1. Cd2InAsS2 (Cmc21): r2SCAN+rVV10 crystallographic density Dx 5.08 g/cc, energy relative to the most stable decomposition products 18 meV per atom, E_coh 3.05 eV atom⁻¹
2. LaTaO4 (Pbca): r2SCANh formation energy from the elements -3.53 eV atom⁻¹
3. TiNbO4 (I41md), double counting: following, bands: r2scan, kelvin: 600, wavelength: 5000: r2SCAN+DMFT at 600 K with no U on the anions, paramagnetic, from the conductivity under 0.5 eV plasma energy ħω_p from σ1(ω) below 0.5 eV in dynamical mean-field theory 3.17 eV
4. ordered Sn0.5Ge0.5Te (R3m), temperature: 300, bands: hse06, carriers: holes, doping: 19: phonons at Γ and the response to a field (r2SCAN+rVV10) static dielectric constant εs (AMSET input) 157.8, effective polar optical phonon energy 17 meV
5. (116) CaNiCuP2 surface (I-4m2), spin-restricted: DFT-r2SCAN surface energy 0.97 J/m2
6. Cs3TlCu4Ge4Se12 (P4cc): DFT-HSE06 calculated Eg (direct) 2.26 eV, crystallographic density Dx 4.59 g/cc, energy relative to the most stable decomposition products 31 meV per atom
7. Ru7B3 (P63mc): DFT-r2SCAN bulk elastic modulus 313 GPa
8. Ba2AuSe (R-3m): a learned potential, on a structure that the potential relaxed and DFT didn't volume after relaxation with a machine-learning interatomic potential instead of DFT 35.87 Å³/atom, MLIP formation energy (MLIP-relaxed structure, no DFT relaxation) -1.400 eV atom⁻¹, ΔE_MLIP vs. competing phases (MLIP-relaxed, not DFT-relaxed) 127 meV per atom
9. MoF3 (R32): r2SCAN+U maximum local magnetic moment 1.74 μ_B, magnetization 0.00 T, energy gain of the FM state over the most stable alternative spin configuration -30 meV per magnetic atom [experimental value: MoF3 (distorted ReO3 type, R-3c): ordered moment = 3 μB (for Mo)]
10. Li5Ge4 (Amm2): DFT-PBEsol atomic volume 15.6 Å³/atom
11. Nb6InSi (F4132): DFT-r2SCAN bulk elastic modulus 166 GPa
12. TaSe3 (P21/m): optB86b-vdW crystallographic density Dx 8.05 g/cc, energy relative to the most stable decomposition products 27 meV per atom, total density of states (TDOS) at EF 0.32 per eV per atom
13. In2SnSe4 (P-3m1), temperature: 600, bands: hse06, carriers: holes, doping: 19: perturbation theory (r2SCAN) ε_inf specified in the AMSET settings 8.9
14. AgNi4O5 (C2/m): DFT-r2SCAN magnetic moment per atom 0.00 μB per atom
15. HfB2O5 (P21): DFT-r2SCAN modulus of elasticity in shear 118 GPa, Young's modulus E 294 GPa
16. La2Zr3O9 (P-1): r2SCAN, of the electrons alone, at long wavelengths n_max − n_min 0.036, n 2.158
17. SmMoO3 (Pnma), double counting: following, kelvin: 600: r2SCAN+DMFT at 600 K, paramagnetic (remark: 4f levels left out; 4f moments left out) band gap of the paramagnetic state from DMFT 1.6 eV, maximum single-axis long-lived local moment of the paramagnetic phase from DMFT 2.67 μ_B, largest equal-time local moment along one axis in DMFT 2.85 μ_B
18. Y4BiTe3 (Pm-3m): DFT-r2SCAN average interband ε2 from 800 to 2500 nm 2.8, ⟨σ_abs⟩/V over the 700–1350 nm band for a small sphere in H₂O 22.7 μm² per μm³, ⟨σ_abs⟩/V over the 400–700 nm band for a small sphere in H₂O 14.5 μm² per μm³
19. Fe2VSe3 (P21/m): r2SCAN+rVV10 crystallographic density Dx 5.48 g/cc, energy relative to the most stable decomposition products 41 meV per atom, E_coh 4.40 eV atom⁻¹
20. (111) CaAu5 surface (F-43m): DFT-r2SCAN surface energy 0.85 J/m2
21. ordered Hf0.5Ti0.5O2 (P212121): DFT-r2SCAN formation energy from the elements -3.52 eV atom⁻¹ [experimental value: HfTiO4 (orthorhombic alpha-PbO2 type, disordered, Pbcn): formation enthalpy = -2034 kJ/mol (powder, 298 K, oxide-melt solution calorimetry with tabulated oxide enthalpies)]
22. HfO2 (C2/m): G₀W₀@r2SCAN calculated difference between the direct and fundamental G0W0 band gaps without excitonic effects 0.00 eV
23. Y3Ge7 (Cmmm): DFT-r2SCAN formation energy from the elements -0.54 eV atom⁻¹
24. (112) CsSnBi surface (Imm2): DFT-r2SCAN surface energy 0.17 J/m2